{"compound": "hexagonal Sn2CuCo", "space_group": "P-6m2, #187", "method": "PET-MAD-S 1.6 (machine-learned potential)", "volume [Å³/atom]": 18}
{"compound": "Ca2ZrSnO6", "space_group": "P4/mmm", "method": "PET-MAD-S 1.6+D3(BJ) (machine-learned potential)", "volume [Å³/atom]": 13}
{"compound": "hexagonal MoNbSe2S2", "space_group": "P-6m2, #187", "method": "PBE+D3(BJ)", "volume [Å³/atom]": 19}
{"compound": "TlYSn2O6", "space_group": "I-42m", "method": "MACE-MPA-0 (machine-learned potential)", "volume [Å³/atom]": 14}
{"compound": "rhombohedral Al5Mo", "space_group": "R-3c, #167", "method": "DFT-PBE", "volume [Å³/atom]": 16, "expt.": "volume 15.47 Å³/atom (diffraction)"}
{"compound": "trigonal VNb2Ta3N6", "space_group": "P3, #143", "method": "DFT-PBE", "volume [Å³/atom]": 11}
{"compound": "Ag2PdAl", "space_group": "P3m1", "system": "at 2.5 GPa", "method": "EAM (force field)", "remark": "doubtful: it relaxed to a cell whose proportions differ from the given one's by over 8%", "volume [Å³/atom]": 16}
{"compound": "trigonal Ge2C", "space_group": "P3m1, #156", "system": "under 4 GPa pressure", "method": "DFT-PBEsol", "volume [Å³/atom]": 14}
{"compound": "monoclinic ordered Ga0.5Al0.5N", "space_group": "Cm, #8", "system": "-1% (100) biaxial strain", "method": "DFT-PBEsol", "volume [Å³/atom]": 11}
{"compound": "trigonal In2NAs", "space_group": "P3m1, #156", "system": "+0.75% (0001) biaxial strain", "method": "PET-OMat-S (machine-learned potential)", "volume [Å³/atom]": 22}
{"compound": "CuAlCr4S8", "space_group": "F-43m", "system": "at 3 GPa", "method": "SevenNet-0 (machine-learned potential)", "volume [Å³/atom]": 17}
{"compound": "hexagonal Y2MgC2", "space_group": "P-6m2, #187", "method": "DFT-PBE", "volume [Å³/atom]": 18}
{"compound": "monoclinic Li2N2S3O3", "space_group": "C2, #5", "method": "PBE+D3", "volume [Å³/atom]": 14}
{"compound": "CdZnSSe", "space_group": "P3m1", "system": "at 1 GPa", "method": "PET-OMAD-S (machine-learned potential)", "volume [Å³/atom]": 23}
{"compound": "2H-silicon carbide", "space_group": "P63mc, #186", "method": "GFN1-xTB (tight binding)", "volume [Å³/atom]": 11, "expt.": "volume 10.34 Å³/atom (diffraction)"}
{"compound": "hexagonal V2CuAuSe4", "space_group": "P-6m2, #187", "system": "under 15 GPa pressure", "method": "DFT-PBE", "volume [Å³/atom]": 17}
{"compound": "rock-salt titanium nitride", "space_group": "Fm-3m, #225", "system": "under 10 GPa pressure", "method": "GFN1-xTB (tight binding)", "volume [Å³/atom]": 9, "expt.": "TiN (Fm-3m) at ambient pressure: volume 9.49 Å³/atom (diffraction)"}
{"compound": "rutile germanium dioxide", "space_group": "P42/mnm, #136", "system": "under 9 GPa pressure", "method": "vdW-DF-cx", "volume [Å³/atom]": 9, "expt.": "GeO2 (P42/mnm) at ambient pressure: volume 9.21 Å³/atom (diffraction)"}
{"compound": "LuPdZnAl", "space_group": "F-43m", "method": "PW91", "volume [Å³/atom]": 17}
{"compound": "tetragonal ZrAl2PbO6", "space_group": "I-42m, #121", "system": "under 5 GPa pressure", "method": "DFT-PBEsol", "volume [Å³/atom]": 10}
{"compound": "orthorhombic Sn2PI", "space_group": "Pmc21, #26", "system": "-1.5% (100) biaxial strain", "method": "rev-vdW-DF2", "volume [Å³/atom]": 31}
{"compound": "monoclinic Al2ScYO6", "space_group": "P21/c, #14", "method": "DFT-r2SCAN", "volume [Å³/atom]": 11}
{"compound": "rhombohedral SnMg2SiO6", "space_group": "R3, #146", "method": "DFT-PBEsol", "volume [Å³/atom]": 10}
{"compound": "orthorhombic ordered PtSn0.5Si0.5", "space_group": "Pmc21, #26", "method": "DFT-PBE", "volume [Å³/atom]": 18}